Calculated properties

DFT (LDA) gives beta-Si3N4 (relaxed from P63) a V/N of 10 Å3/atom. When Si3N4 (P63/m) is measured, the volume is 10.40 Å³/atom (295 K, diffraction).

DFT-PBEsol predicts that A15 V3Ga has a V/N of 13 Å3/atom.

DFT-PBE predicts that AuGaTe2 [C2/m] has a V/N of 25 Å3/atom.

DFT (r2SCAN) predicts that half-Heusler ZrCoSb has a V/N of 19 Å3/atom.